DFT results

- Al (Fm-3m): RPA@r²SCAN energy per atom referenced to the Pm3̄n structure -83.24 meV atom⁻¹
- Ti₃Ir (Fm3̄m): PBEsol (remark: not the ground state) energy per atom referenced to the Pm3̄n structure 48.52 meV atom⁻¹, Poisson's ratio (Voigt–Reuss–Hill average) 0.334, speed of sound (longitudinal, polycrystalline) 5.375 km/s, polycrystalline transverse sound velocity 2.682 km/s, elastic Debye temperature θ_D 363.2 K; vs experiment: Ti3Ir (Pm-3n): Debye temperature = 239 K (polycrystal, calorimetric, T³ term of the low-temperature heat capacity)
- W (Im-3m): GFN1-xTB (tight binding) energy per atom referenced to the Pm3̄n structure -204.4 meV atom⁻¹
- hcp Ta (P63/mmc): RPA@r²SCAN energy per atom referenced to the Pm3̄n structure 246.6 meV atom⁻¹